Calculated properties

Compound, Symmetry, System, Method, Remark, Result, expt.
Mo, Im-3m, -0.8% biaxial strain in the (111) plane, DFT-r2SCAN, -, "density of states within about 0.2 eV of the Fermi level 0.565 states/eV per atom; mean Fermi velocity 8.489 10⁵ m/s; Drude plasma energy (mean over directions) 8.792 eV; Drude plasma energy (in the basal plane) 8.790 eV; Drude plasma energy (along c) 8.796 eV; resistivity times mean free path, ρλ (mean over directions) 6.120 10⁻¹⁶ Ω m²", "Mo (Im-3m): product of resistivity and mean free path = 7.7 10⁻¹⁶ Ω m² (film, 295 K, by Fuchs' model, Fuchs-Sondheimer fit of resistivity against thickness); unstrained Mo (Im-3m): plasma energy = 7.5 eV, plasma energy = 5.78 eV (from infrared Drude fit, optical)"
cubic V6PdSi, Pm-3, -, TPSS, -, density of states within about 0.2 eV of the Fermi level 1.701 states/eV per atom, -
cubic ReO3, -, -, DFT-r2SCAN, -, "density of states within about 0.2 eV of the Fermi level 0.216 states/eV per atom; mean Fermi velocity 8.867 10⁵ m/s; Drude plasma energy (mean over directions) 5.866 eV; resistivity times mean free path, ρλ (mean over directions) 13.00 10⁻¹⁶ Ω m²", "plasma energy = 5.5 eV (by Drude analysis of optical data, on a bulk sample)"
hexagonal Hf4SiC2S, P-6m2, -, DFT-PBEsol, -, density of states within about 0.2 eV of the Fermi level 0.320 states/eV per atom; shear modulus (Hill average) 123.9 GPa; Young's modulus (Hill average) 302.1 GPa; elastic constant C11 314.9 GPa; elastic constant C12 92.14 GPa; elastic constant C13 117.7 GPa, -
tetragonal Sc2Zr2CoNiZn2, I4mm, at 8 gigapascals, r2SCAN+SOC, "doubtful: the average over energy may be far from the value at the Fermi level itself, and can even change the other way", density of states within about 0.2 eV of the Fermi level 0.749 states/eV per atom, -
tetragonal Co2AgSi2, P4/mbm, lattice fixed to that of Co2CuSi2, SCAN+rVV10, -, density of states within about 0.2 eV of the Fermi level 0.270 states/eV per atom, -
CrMn2Ni, Fm-3m, +3.6% biaxial strain in the (001) plane, DFT-r2SCAN, -, "density of states within about 0.2 eV of the Fermi level 0.453 states/eV per atom; mean Fermi velocity 2.091 10⁵ m/s; spin polarisation near the Fermi level 72.66 %; largest spin moment on one atom 3.917 μB; energy relative to the unstrained cell 1.756 meV/atom; mean in-plane stress, positive in tension 1.680 GPa", -
orthorhombic Co4CuAgAl2, Cmmm, "+4.5% equibiaxial strain in (001), other strain components zero", DFT-PBEsol, -, "density of states within about 0.2 eV of the Fermi level 1.273 states/eV per atom; spin polarisation near the Fermi level -75.26 %; largest spin moment on one atom 1.224 μB; energy relative to the unstrained cell 49.08 meV/atom; mean in-plane stress, positive in tension 13.07 GPa", -
Fe4Ga3, I4/mmm, on the lattice of Fe4Al3, DFT-HSE06, -, density of states within about 0.2 eV of the Fermi level 0.240 states/eV per atom; spin polarisation near the Fermi level -22.49 %; largest spin moment on one atom 3.041 μB, -
hexagonal Ti3W3Ge2Si, P-62m, -, DFT (LDA), -, density of states within about 0.2 eV of the Fermi level 0.829 states/eV per atom, -
tetragonal Ni5PTe2, I4/mmm, lattice fixed to that of Ni5AsTe2, SG4, -, density of states within about 0.2 eV of the Fermi level 0.711 states/eV per atom, -
Y4Zr, I4/m, -, r2SCAN+D3(BJ)+SOC, -, density of states within about 0.2 eV of the Fermi level 1.303 states/eV per atom, -